{"compound": "Ga8N5P3", "space_group": "P3m1, trigonal", "method": "PET-OMAD-S+D3(BJ) (machine-learned potential)", "E_form [eV per atom]": -0.36}
{"compound": "ordered W0.75Mo0.25Se2", "space_group": "Pmm2, orthorhombic", "method": "GFN1-xTB (tight binding)", "theoretical band gap E_g [eV]": 1.20}
{"compound": "PtNi2", "space_group": "I4/mmm, tetragonal", "system": "lattice parameters set to PtCu2 values", "method": "LDA", "DOS near E_F (about ±0.2 eV) [states/eV per atom]": 1.788, "mean magnitude of the group velocity on the Fermi surface [10⁵ m/s]": 2.468, "spin polarization near the Fermi level [%]": -66.60, "highest spin moment of any atom [μ_B]": 0.737}
{"compound": "AgSe2NbO7", "space_group": "Cmcm, orthorhombic", "method": "r2SCAN", "remark": "doubtful: it includes the strain energy of another functional's geometry", "E_form [eV per atom]": -1.39}
{"compound": "ordered Sc0.5In0.5N", "space_group": "I41/amd, tetragonal", "system": "pressure: 15 GPa", "method": "PBEsol", "volume per atom [Å³ per atom]": 11.1}
{"compound": "In5AlN6", "space_group": "P-4m2, tetragonal", "method": "PET-MAD-S 1.6 (machine-learned potential)", "E_form [eV per atom]": -0.33}
{"compound": "InGaO3", "space_group": "C2/m", "method": "PBEsol", "E_form [eV per atom]": -1.73}
{"compound": "Sc2GaN3", "space_group": "P-3m1, trigonal", "method": "LDA", "volume per atom [Å³ per atom]": 10.3}
{"compound": "Pb2Bi2Se5", "space_group": "P-3m1, trigonal", "method": "HSE06", "theoretical band gap E_g [eV]": 0.85}
{"compound": "ordered Ge0.5Si0.5O2", "space_group": "C2, monoclinic", "system": "(001)-plane biaxial strain: -3.6%, cell clamped out of plane", "method": "PBE", "mean distance to the closest neighbouring atom [Å]": 1.656, "d_min(Ge–first shell) [Å]": 1.739, "maximum first-shell bond length around germanium [Å]": 1.758}
{"compound": "Ni3Au3Sn2", "space_group": "Pmm2, orthorhombic", "method": "PBEsol", "volume per atom [Å³ per atom]": 15.6}
{"compound": "ZrTi2N3", "space_group": "P-3m1, trigonal", "system": "+1.5% (0001) biaxial strain", "method": "PBEsol", "lattice parameter a [Å]": 3.109, "cell length c [Å]": 7.403, "ρ_calc [g/cc]": 6.136, "mean distance to the closest neighbouring atom [Å]": 2.162, "d_min(Zr–first shell) [Å]": 2.245, "maximum first-shell bond length around zirconium [Å]": 2.245}
{"compound": "ordered In0.75Al0.25Se", "space_group": "I-42m, tetragonal", "method": "PBEsol", "E_form [eV per atom]": -0.52}
{"compound": "ordered SbSBr0.25I0.75", "space_group": "Pm, monoclinic", "system": "+0.5% uniaxial deformation along [001]", "method": "PBE+D3(BJ)", "hole effective mass (harmonic mean over directions) [m_0]": 1.067, "E_strain [meV atom⁻¹]": 0.042, "uniaxial stress σ (positive in tension) [GPa]": 0.122}
{"compound": "ordered PtGe0.5Si0.5", "space_group": "P21/m, monoclinic", "method": "PBEsol", "DOS near E_F (about ±0.2 eV) [states/eV per atom]": 0.245}
{"compound": "WSnTe4", "space_group": "P3m1, trigonal", "method": "rVV10", "E_form [eV per atom]": 0.16}
{"compound": "PbCaSb4O12", "space_group": "P-31m, trigonal", "method": "PBEsol", "volume per atom [Å³ per atom]": 14.0}
{"compound": "GaAl2PAs2", "space_group": "P3m1, trigonal", "system": "-0.75% uniaxial deformation along [0001]", "method": "PBE", "lattice parameter a [Å]": 4.006, "cell length c [Å]": 9.733, "ρ_calc [g/cc]": 3.738, "mean distance to the closest neighbouring atom [Å]": 2.429, "d_min(As–first shell) [Å]": 2.459, "maximum first-shell bond length around arsenic [Å]": 2.473}
{"compound": "InGaCuO4", "space_group": "R3m, rhombohedral", "method": "HSEsol", "highest spin moment of any atom [μ_B]": 0.775}
{"compound": "Sb2Se2Te", "space_group": "R3m", "system": "+1.5% biaxial strain in the (0001) plane", "method": "PET-MAD-S 1.6+D3(BJ) (machine-learned potential)", "lowest zone-center optical phonon frequency (negative if imaginary) [cm-1]": 46.60}
{"compound": "KTlCl2", "space_group": "P-3m1, trigonal", "system": "lattice parameters set to KTlBr2 values", "method": "PBEsol", "m_e* [m_0]": 0.47}
{"compound": "Ta2N", "space_group": "P-3m1, trigonal", "method": "PBEsol", "volume per atom [Å³ per atom]": 13.2}
{"compound": "Na2HI", "space_group": "P4/mmm", "system": "at 1 GPa", "method": "revPBE", "theoretical band gap E_g [eV]": 1.31}
{"compound": "ordered GeSn1.5Si0.5N4", "space_group": "Pm, monoclinic", "system": "+1.5% (100) biaxial strain", "method": "r2SCAN", "maximum first-shell bond length around nitrogen [Å]": 2.086, "strain component in the direction normal to (100) [%]": -1.415}
{"compound": "CuBr", "space_group": "P63mc, hexagonal", "system": "lattice parameters set to CuCl values", "method": "AM05", "lowest zone-center optical phonon frequency (negative if imaginary) [cm-1]": -28.24}
{"compound": "HfSnSe2Te2", "space_group": "P3m1, trigonal", "system": "lattice parameters set to HfPtSe2Te2 values", "method": "rVV10", "DOS near E_F (about ±0.2 eV) [states/eV per atom]": 0.269}
{"compound": "TiTa2Si6", "space_group": "C222, orthorhombic", "system": "uniaxial strain ∥ [100]: +1.6%, transverse dimensions constant", "method": "PBEsol", "mean distance to the closest neighbouring atom [Å]": 2.561, "d_min(Ta–first shell) [Å]": 2.608, "maximum first-shell bond length around tantalum [Å]": 2.801}
{"compound": "HfSiC2", "space_group": "P3m1, trigonal", "method": "PET-OMAD-S (machine-learned potential)", "volume per atom [Å³ per atom]": 13.0}
{"compound": "ordered MoS0.5Se1.5", "space_group": "P-6m2, hexagonal", "system": "-1.5% (0001) biaxial strain", "method": "PET-MAD-S 1.6+D3(BJ) (machine-learned potential)", "volume per atom [Å³ per atom]": 19.4}
{"compound": "full-Heusler LiRhGa2", "method": "PBEsol", "volume per atom [Å³ per atom]": 13.4, "experiment": "volume 13.55 Å³/atom (diffraction)"}
{"compound": "body-centered cubic Au", "method": "PBE", "ρ_calc [g/cc]": 18.13, "mean distance to the closest neighbouring atom [Å]": 2.861, "lattice parameter a [Å]": 3.304, "average distance from the Au site to its 8 nearest neighbors [Å]": 2.861, "experiment": "Au (Fm-3m): density 19.3 g/cm³ (pure)"}
{"compound": "ordered Mg0.6Cd0.4O", "space_group": "I4/mmm, tetragonal", "system": "+1.2% (100) biaxial strain", "method": "vdW-DF-cx", "E_strain [meV atom⁻¹]": 2.868, "average in-plane stress (σ_xx + σ_yy)/2 (tensile > 0) [GPa]": 3.347}